Simulation summary

- CaS3O10 (P21/c, No. 14), conduction electrons: r2SCAN + SOC Seebeck coefficient at 300 K (doping 1e+18 per cm³) -482 μV/K, Seebeck coefficient at 300 K (doping 1e+19 per cm³) -286 μV/K, Seebeck coefficient at 300 K (doping 1e+20 per cm³) -113 μV/K, Seebeck coefficient at 300 K (doping 1e+21 per cm³) 1 μV/K
- RhSb3 (Im-3), holes: HSE06 + SOC Seebeck coefficient at 300 K (doping 1e+18 per cm³) 113 μV/K, Seebeck coefficient at 300 K (doping 1e+19 per cm³) 51 μV/K
- Y3CuGeSe7 (P63, No. 173): r2SCAN meta-GGA rms displacement along one axis at 298 K (Y) 0.103 Å, rms displacement along one axis at 298 K (Cu) 0.130 Å, rms displacement along one axis at 298 K (Ge) 0.090 Å, rms displacement along one axis at 298 K (Se) 0.096 Å
- K2Ag2GeS4 (Fddd, No. 70): HSE06 hybrid DFT electronic permittivity 4.52, refractive index 2.13, birefringence 0.139, reflectance below the gap 0.130, electronic polarisability 29.0 Å³ per formula unit
- zircon-type ZrSiO4, O 1s core level: HSE06 hybrid DFT binding energy from the valence band top 527.03 eV
- hexagonal MoTe2, conduction electrons: PBEsol on HSE06 bands + SOC drift mobility at 300 K (a) 140 cm²/(V s), drift mobility at 300 K (c) 150 cm²/(V s)
- BaAuAl2 (Cmcm, No. 63): PBEsol + SOC superconducting gap 0.025 meV, London penetration depth 61 nm, coherence length 3400 nm, Sommerfeld coefficient with phonon enhancement 5.7 mJ/(K² mol of formula units), states of both spins at Fermi level 0.44 per eV per atom, plasma energy 3.8 eV
- In2(CN2)3 (R-3c, No. 167): r2SCAN meta-GGA rms displacement along one axis at 0 K (In) 0.036 Å, rms displacement along one axis at 0 K (C) 0.058 Å, rms displacement along one axis at 0 K (N) 0.064 Å
- CaSn2O5 (Cmcm, No. 63): r2SCAN meta-GGA (remark: without LO-TO splitting) highest zone-center phonon frequency 736 cm⁻¹
- B3 BeTe: r2SCAN meta-GGA mean linear thermal expansion at 300 K 8.4 ppm/K, mean linear thermal expansion from 300 to 1000 K 10.0 ppm/K, fully quasi harmonic thermal expansion at 300 K 8.6 ppm/K, mean Gruneisen parameter at 300 K 0.96, thermal pressure at 300 K 1.5 MPa/K, zero point swelling 0.83 % of volume [measured: linear thermal expansion coefficient 7.66 10⁻⁶/K (300 K, handbook value)]
- Cu2C2N3H2Br2 (C2/c, No. 15): r2SCAN meta-GGA mean phonon frequency (Cu) 144 cm-1, mean phonon frequency (C) 894 cm-1, mean phonon frequency (N) 749 cm-1, mean phonon frequency (H) 1661 cm-1, mean phonon frequency (Br) 103 cm-1
- Ba4ZrAs4 (P42/nmc, No. 137), at 600 kelvin: r2SCAN+rVV10 lattice thermal conductivity within one 100 nm grain (a) 0.62 W/(m K), lattice thermal conductivity within one 100 nm grain (b) 0.62 W/(m K), lattice thermal conductivity within one 100 nm grain (c) 0.56 W/(m K)
- MnInAlSe4 (I-4, No. 82), at 300 kelvin: r2SCAN+rVV10 frequency below which heat is carried (50%) 34 cm-1, frequency below which heat is carried (90%) 62 cm-1
- BiInO3 (R3c, No. 161), at 300 kelvin: r2SCAN meta-GGA frequency below which heat is carried (50%) 44 cm-1, frequency below which heat is carried (90%) 156 cm-1
- Bi5Ga3Cl12 (R-3c, No. 167): r2SCAN+rVV10 (remark: without LO-TO splitting) highest zone-center phonon frequency 383 cm⁻¹
- RbK2Mn2F7 (I4/mmm, No. 139): r2SCAN+U nearest neighbours (Mn–F) 2.08 Å, nearest neighbours (K–F) 2.57 Å, nearest neighbours (Rb–F) 2.98 Å